Computed values

r2SCAN run on cubic Laves phase HfNi2, zirconium on the hafnium site, 1 in 8 finished: mean density of states in a window of roughly ±0.4 eV centred on EF = 0.694 states/eV per atom
MACE-MPA-0 (machine-learned potential) run on C (space group Fd-3m) finished: isotropic shear modulus μ (Hill approximation) = 401.3 GPa, Hill Young's modulus EH = 877.0 GPa, elastic stiffness constant C11 = 738.1 GPa, elastic stiffness constant C12 = 169.2 GPa, elastic stiffness constant C44 = 505.3 GPa, ν_VRH = 0.093 [experiment: shear modulus = 532.6 GPa (diamond, single crystal, GHz-ultrasonic interferometry), Young's modulus = 1200 GPa (diamond, approximate value), C11 = 1076 GPa (diamond, single crystal, 298 K, adiabatic), C12 = 124.7 GPa (diamond, single crystal, 250.2 K), C44 = 576 GPa (diamond, single crystal, 298 K, adiabatic), Poisson's ratio = 0.07 (diamond, 298 K)]
rev-vdW-DF2 run on 2H-Te2W, 2D sheet, 2 layers finished: valence band maximum below the vacuum level = 4.86 eV
PBEsol run on CuO3Sr2 (space group Immm), (001) slab, 18.8 Å film finished: electron work function = 2.13 eV